DFT results

Q: What does HSE06 give for cubic TlAt [Fm-3m]?
A: The E_f is -0.62 eV atom⁻¹.

Task: estimate the G0W0@r2SCAN result for triclinic V12NbIrTi4Sr6O48 [P-1] (gap: G0W0, wavelength: 589, thickness: 500).
Answer: theoretical G0W0 band gap to which the spectrum is shifted 2.43 eV

Q: What does r²SCAN give for a neutral oxygen vacancy (V_O) in monoclinic Zr2O9As2 [C2/m]?
A: The change in net magnetic moment per vacancy is 0.00 μ_B.

Task: estimate the HSE06 result for LiMgInTeO6 [R3].
Answer: theoretical direct band gap 3.96 eV

Task: estimate the r²SCAN result for rhombohedral Ti9Mg6N16 [R-3m].
Answer: theoretical Eg 0.46 eV

Q: What does PBEsol give for a neutral palladium vacancy (V_Pd) in rhombohedral Pt2PdLa [R-3m] (Pd-rich)?
A: The defect formation enthalpy ΔHf is 1.27 eV.

Task: estimate the r²SCAN result for cubic Sn7Co16Fe8B [Fm-3m].
Answer: G 86 GPa and tensile modulus 224 GPa

Task: estimate the r²SCAN result for tetragonal MoCa7O7 [P4/nmm].
Answer: G 82 GPa and tensile modulus 200 GPa

As measured, Ru2Si3 (Pbcn) has a volume of 13.45 Å³/atom (diffraction).
Q: What does r²SCAN give for Ru2Si3 [Pbcn]?
A: The average volume per atom is 13.7 Å^3/atom.

Task: estimate the r²SCAN result for the triclinic TiHf8ScN12 (10-2) surface [P-1].
Answer: specific surface energy 1.87 J/m²

Task: estimate the r2SCAN+rVV10 result for orthorhombic Bi6Sr4O13 [Amm2].
Answer: total magnetic moment per atom 0.00 Bohr magnetons per atom

Task: estimate the r2SCAN+rVV10 result for orthorhombic InNb8Ta8Se6S [Pmm2].
Answer: G 61 GPa and tensile modulus 154 GPa

Q: What does r²SCAN give for Zr2Re7N14 [C2221]?
A: The E_f is -0.50 eV atom⁻¹.

Q: What does r²SCAN give for Ba8Ta14WTcO48 [C2] (remark: the magnetic order is undecided)?
A: The total magnetic moment per atom is 0.04 Bohr magnetons per atom.

As measured, ZnTa2O6 (Pbcn) has a volume of 11.32 Å³/atom (diffraction).
Q: What does r²SCAN give for ZnTa2O6 [P-31m]?
A: The average volume per atom is 11.6 Å^3/atom.

Q: What does r²SCAN give for Ti3Se2S2 [C2/m]?
A: The bulk elastic modulus is 68 GPa.

Task: estimate the r2SCAN+U result for tetragonal Ni19PbO20 [P4/nmm].
Answer: total magnetic moment per atom 0.00 Bohr magnetons per atom

Q: What does r2SCAN+rVV10 give for K2Pd3Ge3 [P4/nmm]?
A: The G is 18 GPa and the tensile modulus is 48 GPa.

Task: estimate the r2SCAN+rVV10 result for SrSnS2 [R-3m].
Answer: E_f -1.41 eV atom⁻¹

Task: estimate the HSE06 result for orthorhombic Ta2KRbTe2O12 [C222_1].
Answer: theoretical Eg 3.90 eV

Q: What does r2SCAN+rVV10 give for Tl11Nb8Se16 [R3m]?
A: The total magnetic moment per atom is 0.00 Bohr magnetons per atom.

Q: What does r²SCAN give for orthorhombic YBaLiTe3 [Cmcm]?
A: The average volume per atom is 32.7 Å^3/atom.

As measured, In2Se3 (alpha (3R), rhombohedral layered, R3m) has a band gap of 1.25 eV (300 K, scanning tunnelling spectroscopy).
Task: estimate the HSE06 result for In2Se3 [P21/c].
Answer: theoretical Eg 1.50 eV

Q: What does r²SCAN give for hexagonal GaHoO3 [P6_3cm]?
A: The bulk elastic modulus is 181 GPa.